{"formula": "Ba2OSe", "sg": "P4/nmm", "xc": "r2SCAN", "r2SCAN gap without the coupling [eV]": 2.46}
{"formula": "Rb2KAg3As2", "sg": "No. 166", "xc": "r2SCAN", "r2SCAN gap without the coupling [eV]": 1.58}
{"formula": "Sr2BiAuO6", "sg": "No. 12", "xc": "r2SCAN", "r2SCAN gap without the coupling [eV]": 1.88}
{"formula": "CsK2BiCl6", "sg": "No. 15", "xc": "r2SCAN", "r2SCAN gap without the coupling [eV]": 4.29}
{"formula": "K3TlSc2O6", "sg": "No. 12", "xc": "r2SCAN", "r2SCAN gap without the coupling [eV]": 2.81}
{"formula": "TaTeBr9", "sg": "No. 11", "xc": "r2SCAN", "r2SCAN gap without the coupling [eV]": 2.19}
{"formula": "Sr3MgSi2O8", "sg": "No. 15", "xc": "r2SCAN", "r2SCAN gap without the coupling [eV]": 5.62, "experimental value": "Sr3MgSi2O8 (monoclinic P21/a, P21/c): band gap 5.96 eV (powder, diffuse reflectance spectroscopy)"}
{"formula": "NaCe2Ag3S6", "sg": "No. 12", "xc": "r2SCAN", "r2SCAN gap without the coupling [eV]": 0.71}
{"formula": "La3NTe3", "sg": "No. 12", "xc": "r2SCAN", "r2SCAN gap without the coupling [eV]": 1.42}
{"formula": "FrPN2", "sg": "No. 15", "xc": "r2SCAN", "r2SCAN gap without the coupling [eV]": 3.40}
{"formula": "RbZn4(BO3)3", "sg": "No. 13", "xc": "r2SCAN", "r2SCAN gap without the coupling [eV]": 3.44}
{"formula": "LaCuTe2", "sg": "P21/c", "xc": "r2SCAN", "r2SCAN gap without the coupling [eV]": 0.21}
{"formula": "NaGaBr3", "sg": "No. 11", "xc": "r2SCAN", "r2SCAN gap without the coupling [eV]": 3.62}
{"formula": "Na6PbO5", "sg": "I4mm", "xc": "r2SCAN", "r2SCAN gap without the coupling [eV]": 1.76}
{"formula": "SrGa2As2", "sg": "No. 10", "xc": "r2SCAN", "r2SCAN gap without the coupling [eV]": 0.59}
{"formula": "Cs2Ag2HfS4", "sg": "No. 21", "xc": "r2SCAN", "r2SCAN gap without the coupling [eV]": 2.58}